DFT results

At the r2SCAN level, MnCo2Ge2 in P-3m1 shows a largest atomic moment of 3.35 μB, a magnetisation of 0.00 T, a size of the spin polarisation at Fermi level of 0.00 % and a lead of parallel spins over the best other order of -31 meV per magnetic atom. At the r2SCAN level, rhombohedral DyLu2Co9 in R-3m, No. 166 (remark: 4f moments left out) shows a largest atomic moment of 1.86 μB, a magnetisation of 0.87 T, a size of the spin polarisation at Fermi level of 61 % and a lead of parallel spins over the best other order of 63 meV per magnetic atom. At the r2SCAN level, Y6Fe3Ni in Cm shows a largest atomic moment of 2.51 μB, a magnetisation of 0.00 T, a size of the spin polarisation at Fermi level of 0.00 % and a lead of parallel spins over the best other order of -15 meV per magnetic atom. According to r2SCAN, orthorhombic ScInN in Pmmn, No. 59 has a density of 5.80 g/cm³, a cohesive energy of 5.17 eV/atom and a states at Fermi level of 0.17 per eV per atom. At the r2SCAN level, monoclinic Mn2Pd5Au5 in C2/m, No. 12 shows a shear modulus of 49 GPa and a Young's modulus of 134 GPa. According to PBEsol, Mo3CrRh11Pt in Amm2 has a shear modulus of 142 GPa and a Young's modulus of 366 GPa. At the r2SCAN level, tetragonal BaLa3O3 in P4/nmm, No. 129 shows a volume of 24.4 Å³/atom. According to r2SCAN, hexagonal Ti3Mn3GeSi2 in P-6, No. 174 has a largest atomic moment of 3.15 μB, a magnetisation of 0.67 T, a size of the spin polarisation at Fermi level of 35 % and a lead of parallel spins over the best other order of 92 meV per magnetic atom. At the r2SCAN level, triclinic YMo2Mn in P-1, No. 2 shows a theoretical band gap of 0.00 eV. According to r2SCAN, TiW3 in Fm-3m has a density of 15.77 g/cm³, an energy above competing phases of 35 meV/atom, a cohesive energy of 7.19 eV/atom and a states at Fermi level of 0.78 per eV per atom. At the r²SCAN+U level, orthorhombic MgMn2MoO6 in Pna21, No. 33 shows a lead of parallel spins over the best other order of -19 meV per magnetic atom. At the HSE06 level, trigonal LiBiSe2 in P3m1, No. 156 shows a theoretical band gap of 1.86 eV. At the r2SCAN level, triclinic La6VN in P-1, No. 2 shows a volume of 31.0 Å³/atom. At the the learned potential PET-MAD, at its own relaxed structure and not DFT's level, triclinic SrAl3Ge2 in P-1, No. 2 shows a volume in a learned potential, at its own relaxed structure of 22.21 Å³ per atom, a formation energy in a learned potential, at its own relaxed structures of -0.370 eV per atom and an energy above rivals in a learned potential, at its own relaxed structures of 48 meV per atom. According to r²SCAN+U, cubic LiSr8Ti4Os3O24 in Pm-3m, No. 221 has a volume of 12.1 Å³/atom. At the r2SCAN level, trigonal Ni2CuC2 in P-3m1, No. 164 shows a volume of 9.6 Å³/atom. At the r2SCAN level, Ti5Co8Cu2In5 in I4/m shows a formation energy of -0.24 eV/atom. According to r2SCAN, L10 FePt in P4/mmm has a bulk modulus of 218 GPa. Experimentally, FePt (L1_0 tetragonal, P4/mmm) has a bulk modulus of 231 GPa (300 K, high-pressure synchrotron powder XRD). According to r2SCAN, trirutile NiTa2O6 has a bulk modulus of 210 GPa. At the PBEsol+DMFT at 600 K with a fixed double counting, paramagnetic level, Mn6Ga6AlSi5 in P4mm (double counting: fixed, bands: pbesol, kelvin: 600) shows a paramagnet's gap by DMFT of 0.0 eV, a mass enhancement by DMFT of 2.58, an electronic heat capacity coefficient γ by DMFT, per formula unit of 28.7 mJ/(mol K²), a paramagnet's largest lasting local moment along one axis by DMFT of 1.41 μB and a largest instantaneous local moment along one axis by DMFT of 2.35 μB. According to r²SCAN+rVV10, the (201) surface of NO2 in Pnma (remark: perhaps lowered by a distortion) has a surface energy of 0.17 J/m2. At the HSE06 level, Ba2MgIrO6 in P-3m1 shows a theoretical least direct gap of 1.88 eV. According to r2SCAN, monoclinic Y2Cu2MgS5 in P21/c, No. 14 has a theoretical band gap of 1.53 eV. At the r2SCAN level, trigonal NaLiAlGe(0001) surface in P-3m1, No. 164 shows a surface energy of 0.13 J/m2.